DFT results

When tetragonal NiPd₂Zn [I4/mmm, #139] is calculated with r2SCAN+DMFT at 600 K with a fixed double counting, paramagnetic, the paramagnet's gap by DMFT is 0.0 eV, the largest instantaneous local moment along one axis by DMFT is 0.99 μB and the paramagnet's largest lasting local moment along one axis by DMFT is 0.53 μB. When hexagonal Co₂AlGe [P-6m2, #187] (double counting: fixed, bands: pbesol, kelvin: 600) is calculated with PBEsol+DMFT at 600 K with a fixed double counting, paramagnetic, the paramagnet's gap by DMFT is 0.0 eV, the mass enhancement by DMFT is 1.80, the electronic heat capacity coefficient γ by DMFT, per formula unit is 26.2 mJ/(mol K²), the lasting local moment by DMFT is 0.30 μB and the largest instantaneous local moment along one axis by DMFT is 1.40 μB. When tetragonal FeSn₂Sb [I4₁/acd, #142] (double counting: fixed, bands: r2scan, kelvin: 600) is calculated with r2SCAN+DMFT at 600 K with a fixed double counting, paramagnetic, the paramagnet's gap by DMFT is 0.0 eV, the paramagnet's largest lasting local moment along one axis by DMFT is 1.10 μB and the largest instantaneous local moment along one axis by DMFT is 2.02 μB. We ran r2SCAN+DMFT at 600 K with a fixed double counting, paramagnetic on monoclinic Fe₃Sn₆Sb [C2/m, #12] (double counting: fixed, bands: r2scan, kelvin: 600) and found that its paramagnet's gap by DMFT is 0.0 eV, its paramagnet's largest lasting local moment along one axis by DMFT is 0.92 μB and its largest instantaneous local moment along one axis by DMFT is 1.98 μB. When orthorhombic VMnC [Pna2₁, #33] (double counting: fixed, bands: pbesol, kelvin: 600) is calculated with PBEsol+DMFT at 600 K with a fixed double counting, paramagnetic, the paramagnet's gap by DMFT is 0.0 eV, the mass enhancement by DMFT is 2.11, the electronic heat capacity coefficient γ by DMFT, per formula unit is 14.5 mJ/(mol K²), the paramagnet's largest lasting local moment along one axis by DMFT is 1.10 μB and the largest instantaneous local moment along one axis by DMFT is 2.28 μB. We ran r2SCAN+DMFT at 300 K with a fixed double counting, paramagnetic on D03 Fe₃Ga [Fm-3m, #225] (double counting: fixed, bands: r2scan, kelvin: 300) and found that its paramagnet's gap by DMFT is 0.0 eV, its paramagnet's largest lasting local moment along one axis by DMFT is 2.33 μB and its largest instantaneous local moment along one axis by DMFT is 2.62 μB. In experiments on RuO2 (P42/mnm), the band gap is 0 eV (a metal, no gap). We ran r2SCAN+DMFT at 600 K, paramagnetic on rutile ruthenium oxide (double counting: following, bands: r2scan, kelvin: 600) and found that its paramagnet's gap by DMFT is 0.0 eV. When Zr3Pd4As4 [Pm] is calculated with r2SCAN+DMFT at 600 K with a fixed double counting, paramagnetic, the paramagnet's gap by DMFT is 0.0 eV, the mass enhancement by DMFT is 1.01, the electronic heat capacity coefficient γ by DMFT, per formula unit is 2.3 mJ/(mol K²), the largest instantaneous local moment along one axis by DMFT is 0.75 μB and the paramagnet's largest lasting local moment along one axis by DMFT is 0.02 μB. We ran PBEsol+DMFT at 600 K with a fixed double counting, paramagnetic on Fe3NS2 [Imm2] (double counting: fixed, bands: pbesol, kelvin: 600) and found that its paramagnet's gap by DMFT is 0.0 eV, its paramagnet's largest lasting local moment along one axis by DMFT is 2.62 μB and its largest instantaneous local moment along one axis by DMFT is 2.92 μB. When orthorhombic NiCo₂S₆ [Pbca, #61] (double counting: fixed, bands: r2scan, kelvin: 600) is calculated with r2SCAN+DMFT at 600 K with a fixed double counting, paramagnetic, the paramagnet's gap by DMFT is 0.0 eV, the paramagnet's largest lasting local moment along one axis by DMFT is 0.68 μB and the largest instantaneous local moment along one axis by DMFT is 1.45 μB. Experiment gives MnS2 (Pa-3) a band gap of 2.0 eV (approximate value quoted from Zhou et al.). We ran r2SCAN+DMFT at 300 K with a fixed double counting, paramagnetic on tetragonal MnS₂ (manganese disulphide) [P4₂/nmc, #137] (double counting: fixed, bands: r2scan, kelvin: 300) and found that its paramagnet's gap by DMFT is 0.0 eV, its paramagnet's largest lasting local moment along one axis by DMFT is 1.38 μB and its largest instantaneous local moment along one axis by DMFT is 2.50 μB. When cubic Ni₂Pd₃B [P4₃32, #212] (double counting: fixed, bands: pbesol, kelvin: 600) is calculated with PBEsol+DMFT at 600 K with a fixed double counting, paramagnetic, the paramagnet's gap by DMFT is 0.0 eV, the mass enhancement by DMFT is 2.80, the electronic heat capacity coefficient γ by DMFT, per formula unit is 51.9 mJ/(mol K²), the paramagnet's largest lasting local moment along one axis by DMFT is 0.60 μB and the largest instantaneous local moment along one axis by DMFT is 1.05 μB.